Simulation summary

compound  space group  system  theory  remark  cell volume per atom [Å³/atom]  measured
AuSbTe2  Amm2  -  GGA-PBEsol  -  26.2  -
GaAl2C  P6_3/mmc  -  r²SCAN+D4  -  13.2  -
TaVGe  Imma  uniaxial [100] strain of -1.6%  HSE06  -  14.8  -
HoSb2O4Cl  P4/mmm  -  r²SCAN  -  15.5  -
CO2  P42/mnm  -  HSE06+D3  -  15.1  CO2 (Pa-3): volume = 14.82 Å³/atom (150 K, diffraction)
SnC2Si13  P-42m  -  GFN1-xTB (tight binding)  -  19.3  -
Al4SnSiSe2  I-4  -  PET-OMat-S (machine-learned potential)  -  25.8  -
CuAsN2  Fdd2  I-42d order  PET-MAD-S 1.6 (machine-learned potential)  -  11.0  -
Sc2RuCu  Fm-3m  -  HISS  -  16.6  -
RhPdBi  P4/nmm  -  HISS  -  18.4  -
CaBe2Ge2-type YIr2Si2  -  uniaxial [001] strain of -1.2%  GGA-PBEsol  -  16.3  unstrained YIr2Si2 (P4/nmm): volume = 16.12 Å³/atom (293 K, diffraction)
FePt2Zn  Pmmm  spins parallel  GGA-PBEsol  -  13.8  -
LaCoSn6  P4/mmm  -  GGA-PBEsol  -  25.6  -
Rh2Mg3  P-3m1  -  r²SCAN  -  17.7  -
alpha-AgGaO2  R-3m  -  LDA  -  11.6  AgGaO2 (Pna21): volume = 13.59 Å³/atom (293 K, diffraction)
Sr4BaO5  I4/m  -  MACE-MPA-0 (machine-learned potential)  -  18.4  -
SO3  P2_1/c  under biaxial strain of +2% in the (001) plane  rev-vdW-DF2  -  13.5  unstrained SO3 (P21/c): volume = 13.78 Å³/atom (diffraction)
Y3Co2Sn3  C2/m  -0.75% biaxial strain in the (001) plane  r²SCAN  -  22.1  -
Ca2ScAgS4  P2/m  uniaxial [100] strain of +2.4%  MACE-MPA-0 (machine-learned potential)  -  21.5  -
Hg2Zn3Te5  I-4m2  +3% biaxial strain in the (001) plane  rev-vdW-DF2  -  32.2  -
Ti4CdAu  Pmmn  -  HSE06  doubtful: it relaxed to a cell whose proportions differ from the given one's by over 8%  17.5  -
Y2CuO4  I4/mmm  -  r²SCAN  -  12.3  -
Co2AlSn  P4/mmm  P4/mmm ordering, 67% unlike pairs  PET-OMat-S (machine-learned potential)  -  13.7  -
LaNiSn  P-62m  -  r²SCAN  -  22.1  -